{"compound": "FeWSi2", "space_group": "Amm2", "method": "RPBE", "magnetic moment per atom [Bohr magnetons per atom]": 0.25}
{"compound": "Ni2PdFe", "space_group": "Pmm2", "method": "DFT (LDA)", "magnetic moment per atom [Bohr magnetons per atom]": 1.15}
{"compound": "VGeO4", "space_group": "P-421m", "system": "2:2 superlattice", "method": "DFT-PBEsol", "magnetic moment per atom [Bohr magnetons per atom]": 0.17}
{"compound": "NiCo2Mn", "space_group": "P3m1", "method": "DFT (r2SCAN)", "magnetic moment per atom [Bohr magnetons per atom]": 1.86}
{"compound": "Co3N", "space_group": "P6322", "method": "DFT-PBE", "magnetic moment per atom [Bohr magnetons per atom]": 0.67}
{"compound": "FeZnLi4O4", "space_group": "P-3m1", "system": "1:1 superlattice", "method": "DFT-PBEsol", "remark": "doubtful", "magnetic moment per atom [Bohr magnetons per atom]": 0.40}
{"compound": "Ni2Pt2Co2FeMn", "space_group": "P4mm", "system": "1:1 superlattice", "method": "DFT-PBEsol", "magnetic moment per atom [Bohr magnetons per atom]": 1.38}
{"compound": "AlMnSi", "space_group": "P4/nmm", "method": "DFT-PBEsol", "magnetic moment per atom [Bohr magnetons per atom]": 0.53}
{"compound": "Ce2TeI2", "system": "sheet", "method": "DFT-PBEsol", "magnetic moment per atom [Bohr magnetons per atom]": 0.47}
{"compound": "CoFeB2", "space_group": "Pmn21", "method": "DFT-PBE", "magnetic moment per atom [Bohr magnetons per atom]": 0.28}
{"compound": "CoNiCu2Al4", "space_group": "P4/mmm", "system": "1 + 1 superlattice", "method": "DFT-PBEsol", "magnetic moment per atom [Bohr magnetons per atom]": 0.06}
{"compound": "NiMnCd2O4", "space_group": "P3m1", "system": "2:2 superlattice", "method": "DFT (LDA)", "remark": "not the ground state", "magnetic moment per atom [Bohr magnetons per atom]": 0.82}
{"compound": "CeLaCl6", "space_group": "P-6", "method": "WC", "magnetic moment per atom [Bohr magnetons per atom]": 0.12}
{"compound": "VTe2", "system": "two-dimensional (2D) nanosheet, 180°-twisted bilayer with Te in the hollow position", "method": "DFT-PBE", "magnetic moment per atom [Bohr magnetons per atom]": 0.30}
{"compound": "stannite-type SnMnCu2S4", "method": "rSCAN", "magnetic moment per atom [Bohr magnetons per atom]": 0.62, "experiment": "saturation moment per atom 0.5875 μB (in a saturating field, 1.4 K, vibrating-sample magnetometry)"}
{"compound": "CrNiAs", "space_group": "Pmm2", "method": "DFT-PBEsol", "magnetic moment per atom [Bohr magnetons per atom]": 0.72, "experiment": "CrNiAs (P-62m): saturation moment per atom 0.3713 μB (powder, 4.2 K, SQUID magnetometry)"}
{"compound": "MnRuO3", "space_group": "R3c", "method": "DFT-PBE", "magnetic moment per atom [Bohr magnetons per atom]": 0.60}
{"compound": "MnSTe", "space_group": "P2/m", "method": "LDA (VWN)", "magnetic moment per atom [Bohr magnetons per atom]": 0.88}
{"compound": "AlMnIn2O6", "space_group": "P-6m2", "system": "1:1 superlattice", "method": "DFT-PBEsol", "magnetic moment per atom [Bohr magnetons per atom]": 0.37}
{"compound": "NiPt2Fe", "space_group": "Pmmm", "method": "DFT (r2SCAN)", "magnetic moment per atom [Bohr magnetons per atom]": 1.19}
{"compound": "RuZrSn2O6", "space_group": "R3m", "method": "DFT (r2SCAN)", "magnetic moment per atom [Bohr magnetons per atom]": 0.20}
{"compound": "NiCoLaGe2", "space_group": "P4/nmm", "system": "1:1 superlattice", "method": "DFT (r2SCAN)", "remark": "doubtful", "magnetic moment per atom [Bohr magnetons per atom]": 0.25}
{"compound": "Cu2PtNiCo4", "space_group": "P2/m", "system": "1:1 superlattice", "method": "DFT (r2SCAN)", "magnetic moment per atom [Bohr magnetons per atom]": 1.05}
{"compound": "PdFePtNi", "space_group": "Pmmm", "method": "DFT (r2SCAN)", "magnetic moment per atom [Bohr magnetons per atom]": 1.28}
{"compound": "Cu2Ni2PtCo", "space_group": "P3m1", "system": "1:1 superlattice", "method": "DFT-PBEsol", "magnetic moment per atom [Bohr magnetons per atom]": 0.46}
{"compound": "Cr2Se2Te", "system": "two-dimensional (2D) nanosheet, untwisted bilayer, Te over deeper-lying Se", "method": "LDA+U", "magnetic moment per atom [Bohr magnetons per atom]": 1.25}
{"compound": "CoBr2", "system": "sheet, two layers, turned 180°, Br over a deeper Br", "method": "rev-vdW-DF2", "magnetic moment per atom [Bohr magnetons per atom]": 1.00}
{"compound": "Hf2TiCrN4", "space_group": "P-3m1", "system": "2 + 2 superlattice", "method": "DFT-PBE", "magnetic moment per atom [Bohr magnetons per atom]": 0.29}
{"compound": "CrPCl", "system": "two-dimensional (2D) nanosheet, 2L, θ = 180°, P atop P", "method": "vdW-DF-C09", "magnetic moment per atom [Bohr magnetons per atom]": 0.67}
{"compound": "Bi2MnTe4", "system": "two-dimensional (2D) nanosheet, 180°-twisted bilayer, Te-on-Bi stacking", "method": "PBE+D3(BJ)", "magnetic moment per atom [Bohr magnetons per atom]": 0.71}
{"compound": "Co2Pt2Fe3Mn", "space_group": "Amm2", "method": "DFT-PBEsol", "magnetic moment per atom [Bohr magnetons per atom]": 1.90}
{"compound": "Co8RuPd", "space_group": "P2/c", "system": "2:2 superlattice", "method": "DFT-PBEsol", "magnetic moment per atom [Bohr magnetons per atom]": 1.32}